First-principles data

Bi₂LaO₄I (P4/mmm, tetragonal) was studied in r2SCAN+rVV10, where its volume equals 19.3 Å³/atom. Experimentally, it has a volume of 19.32 Å³/atom (diffraction).
Within r²SCAN, Ti₄C₂N (C2/m, monoclinic) is found to have a volume of 11.3 Å³/atom.
Within r²SCAN, Ag3PO4 (P63mc) is found to have a volume of 13.9 Å³/atom. When Ag3PO4 (P-43n) is measured, the volume is 13.68 Å³/atom (diffraction).
Within r2SCAN+rVV10, BeLiKTe₂ (I4̄m2, tetragonal) is found to have a volume of 25.8 Å³/atom.
lithium scandate (I4₁/amd, tetragonal) was studied in r2SCANh, where its volume equals 10.1 Å³/atom.
bismuth niobate (I4₁/a, tetragonal) was studied in r2SCAN+rVV10, where its volume equals 13.2 Å³/atom. In experiments on BiNbO4 (P-1), the volume is 13.55 Å³/atom (diffraction).
Within r²SCAN, ScCo2In (Fm-3m) is found to have a volume of 15.4 Å³/atom.
Within HSE06+D3, sodium zirconium chloride (P3̄1m, trigonal) is found to have a volume of 24.4 Å³/atom.